{"formula": "Pb4SiGe3", "sg": "P3m1", "xc": "hybrid DFT (HSE06)", "mean atomic volume [Å^3/atom]": 31.1}
{"formula": "tetragonal TiAu2Cu", "sg": "P4mm", "xc": "SevenNet-l3i5 (machine-learned potential)", "mean atomic volume [Å^3/atom]": 16.4}
{"formula": "rhombohedral KBa2TlI6", "sg": "R3", "xc": "r²SCAN+D4", "mean atomic volume [Å^3/atom]": 52.0}
{"formula": "rhombohedral Ta2WB6", "sg": "R-3m", "xc": "N12", "mean atomic volume [Å^3/atom]": 9.0}
{"formula": "rhombohedral Pb3MgSe2Te2", "sg": "R3m", "case": "-1% biaxial strain in the (10-10) plane", "xc": "DFT-PBEsol", "mean atomic volume [Å^3/atom]": 28.6}
{"formula": "BaAl2PtSi", "sg": "I4mm", "xc": "hybrid DFT (HSE06)", "mean atomic volume [Å^3/atom]": 20.9}
{"formula": "orthorhombic Y2ZnAl", "sg": "Amm2", "xc": "DFT (r2SCAN)", "mean atomic volume [Å^3/atom]": 24.2}
{"formula": "monoclinic Ag2CdSiSeTe3", "sg": "Cm", "case": "-3.6% biaxial strain in the (100) plane", "xc": "hybrid DFT (HSE06)", "mean atomic volume [Å^3/atom]": 28.9}
{"formula": "AuIn2", "sg": "Fm-3m", "xc": "PET-OMAD-S (machine-learned potential)", "mean atomic volume [Å^3/atom]": 23.3, "measured": "volume = 22.91 Å³/atom (diffraction)"}
{"formula": "tetragonal Nb8Ag", "sg": "I4/mmm", "case": "+0.5% biaxial strain in the (001) plane", "xc": "PET-OMat-S (machine-learned potential)", "mean atomic volume [Å^3/atom]": 18.4}
{"formula": "tetragonal AgCuAl4", "sg": "P4/mmm", "xc": "vdW-DF2", "mean atomic volume [Å^3/atom]": 18.8}
{"formula": "BaCa2Zn2", "sg": "Cmmm", "xc": "DFT (r2SCAN)", "mean atomic volume [Å^3/atom]": 33.6}
{"formula": "CdCN2", "sg": "C2/m", "xc": "PET-OMAD-S (machine-learned potential)", "mean atomic volume [Å^3/atom]": 13.1, "measured": "CdCN2 (R-3m): volume = 13.10 Å³/atom (diffraction)"}
{"formula": "In2Ga2P3As", "sg": "P-4m2", "xc": "HSE12s", "mean atomic volume [Å^3/atom]": 23.5}
{"formula": "Sc2PSe", "sg": "P4/mmm", "xc": "DFT (r2SCAN)", "mean atomic volume [Å^3/atom]": 19.5}
{"formula": "PN2Br5", "sg": "P1", "xc": "rVV10", "mean atomic volume [Å^3/atom]": 29.9}